Calculated properties

PET-OMat-S (machine-learned potential) gives Cu3Al (space group P-3m1) (at a pressure of 2 GPa) an atomic volume of 12.5 Å³ per atom.

PBEsol gives HfTiO4 (space group R-3m) an atomic volume of 9.8 Å³ per atom.

In experiments on unstrained TiO2 (P21/c), the volume is 8.68 Å³/atom (diffraction). PET-OMat-S (machine-learned potential) gives baddeleyite-type TiO2 (space group P2_1/c) ((001) biaxial strain, ε = -1.6%) an atomic volume of 9.8 Å³ per atom.

PET-OMat-S (machine-learned potential) predicts that Sn2Si2CGe3 (space group R3m) has an atomic volume of 22.6 Å³ per atom.

PBE+U gives Hg2CrO3 (space group C2/c) an atomic volume of 14.9 Å³ per atom.

MACE-MPA-0 (machine-learned potential) gives MgZnO2 (space group P3m1) (at a pressure of 5 GPa) an atomic volume of 11.8 Å³ per atom.

MACE-MPA-0 (machine-learned potential) gives AsSbSeTe2 (space group Imm2) an atomic volume of 28.1 Å³ per atom.

MEAM (force field) predicts that FeCo2Ni (space group P4/mmm) has an atomic volume of 11.2 Å³ per atom.

Measurements on NbC (Fm-3m) find a volume of 11.16 Å³/atom (diffraction). PBE gives cubic NbC an atomic volume of 11.4 Å³ per atom.

SCAN gives WC-type TaAs an atomic volume of 17.0 Å³ per atom.

PBEsol predicts that GaAl5As6 (space group Pm) has an atomic volume of 22.9 Å³ per atom.

Experimentally, unstrained AuSn4 (Aea2) has a volume of 24.84 Å³/atom (diffraction). r2SCAN predicts that η-AuSn4 (space group Ccce) ((001) biaxial strain, ε = -2.25%) has an atomic volume of 24.7 Å³ per atom.